At the DFT-PBEsol level, monoclinic Rb2AcBiS4 (#10) (remark: without LO-TO splitting) shows a highest Γ-point phonon frequency of 251 1/cm.
According to DFT-r2SCAN, trigonal CdZn2S3 (#156) (at 1.5 GPa) (remark: without LO-TO splitting) has a highest Γ-point phonon frequency of 350 1/cm.
According to DFT-PBEsol, hexagonal CaCuAl (#189) (remark: without LO-TO splitting) has a highest Γ-point phonon frequency of 298 1/cm.
At the DFT-PBEsol level, tetragonal SrAu2Te2 (#139) (remark: without LO-TO splitting) shows a highest Γ-point phonon frequency of 129 1/cm.
According to PET-OMat-S (machine-learned potential), tetragonal TaNb2Mo5 (#139) (-1% biaxial strain in the (001) plane) (remark: without LO-TO splitting) has a highest Γ-point phonon frequency of 251 1/cm.
According to DFT-PBEsol, rhombohedral Y2GeC (#166) (remark: without LO-TO splitting) has a highest Γ-point phonon frequency of 449 1/cm.
At the DFT-r2SCAN level, ZrCuSi2 (P4/nmm) (on the lattice of ZrCuGe2) (remark: without LO-TO splitting) shows a highest Γ-point phonon frequency of 323 1/cm.
At the PET-OMAD-S (machine-learned potential) level, CaAuLi (Imm2) (on the lattice of CaAuAg) (remark: without LO-TO splitting) shows a highest Γ-point phonon frequency of 353 1/cm.
According to HSEsol, ω-niobium (#191) (+3% uniaxial strain along [1-100], other dimensions held) (remark: without LO-TO splitting) has a highest Γ-point phonon frequency of 195 1/cm.
At the PET-OMat-S (machine-learned potential) level, MgY4Ga3 (P4/mmm) (remark: without LO-TO splitting) shows a highest Γ-point phonon frequency of 242 1/cm.
According to PET-OMAD-S (machine-learned potential), rhombohedral Ga5N3P2 (#166) (remark: without LO-TO splitting) has a highest Γ-point phonon frequency of 549 1/cm.
At the DFT-PBEsol level, orthorhombic SnZn4S5 (#44) (remark: without LO-TO splitting) shows a highest Γ-point phonon frequency of 329 1/cm.
At the DFT-PBEsol level, K2CaH3F (Immm) (-1% biaxial strain in the (001) plane) (remark: without LO-TO splitting) shows a highest Γ-point phonon frequency of 1327 1/cm.
According to PBE0, tetragonal SrMg2H6 (#123) (remark: without LO-TO splitting) has a highest Γ-point phonon frequency of 1797 1/cm.
According to PET-OMat-S (machine-learned potential), tetragonal Ti4Al3 (#139) (remark: without LO-TO splitting) has a highest Γ-point phonon frequency of 285 1/cm.
At the DFT-r2SCAN level, Ru2NiAl3 (P4/mmm) (remark: without LO-TO splitting) shows a highest Γ-point phonon frequency of 366 1/cm.
At the DFT-r2SCAN level, Al2CF2 (P-3m1) (remark: without LO-TO splitting) shows a highest Γ-point phonon frequency of 810 1/cm.
According to DFT-PBEsol, orthorhombic Hf2AlSi2 (#71) (remark: without LO-TO splitting) has a highest Γ-point phonon frequency of 452 1/cm.
At the DFT-r2SCAN level, orthorhombic B4P3Sb (#38) (+1.5% uniaxial strain along [001]) (remark: without LO-TO splitting) shows a highest Γ-point phonon frequency of 784 1/cm.
According to DFT-r2SCAN, orthorhombic YGa (#63) (remark: without LO-TO splitting) has a highest Γ-point phonon frequency of 203 1/cm.
At the DFT-PBEsol level, cubic Cu3AsS4 (#215) (remark: without LO-TO splitting) shows a highest Γ-point phonon frequency of 331 1/cm.
At the DFT-r2SCAN level, trigonal Cd3HgS2Te2 (#156) (+1% uniaxial strain along [0001]) (remark: without LO-TO splitting) shows a highest Γ-point phonon frequency of 272 1/cm.
According to GFN1-xTB (tight binding), trigonal GeSiC (#156) (remark: without LO-TO splitting) has a highest Γ-point phonon frequency of 662 1/cm.
At the DFT-HSE06 level, ZnSc2In (Pmmm) (remark: without LO-TO splitting) shows a highest Γ-point phonon frequency of 233 1/cm.
According to DFT-PBEsol, triclinic Ba2Te2SeS (#1) (-1.2% biaxial strain in the (001) plane) (remark: without LO-TO splitting) has a highest Γ-point phonon frequency of 200 1/cm.
According to DFT-PBEsol, Mg2STe (R3m) (+1.5% shear strain between [1-100] and [0001]) (remark: without LO-TO splitting) has a highest Γ-point phonon frequency of 367 1/cm.
According to PET-OMat-S (machine-learned potential), tetragonal B4P2AsSb (#115) (remark: without LO-TO splitting) has a highest Γ-point phonon frequency of 729 1/cm.
At the DFT-r2SCAN level, tetragonal SrAg2S2 (#141) (-2% uniaxial strain along [110]) (remark: without LO-TO splitting) shows a highest Γ-point phonon frequency of 338 1/cm.
According to DFT-r2SCAN, tetragonal Rh3Ga2Al (#123) (remark: without LO-TO splitting) has a highest Γ-point phonon frequency of 351 1/cm.
According to DFT-HSE06, cubic PdAl (#198) (remark: without LO-TO splitting) has a highest Γ-point phonon frequency of 337 1/cm.
According to rVV10, β-gallium(II) sulfide (+3% uniaxial strain along [11-20], other dimensions held) (remark: without LO-TO splitting) has a highest Γ-point phonon frequency of 333 1/cm. As measured, unstrained GaS (layered hexagonal, P63/mmc) has a highest zone-centre phonon of 359 cm⁻¹ (Raman spectroscopy).
According to DFT-PBEsol, tetragonal Zn2SnSiAs4 (#82) (remark: without LO-TO splitting) has a highest Γ-point phonon frequency of 371 1/cm.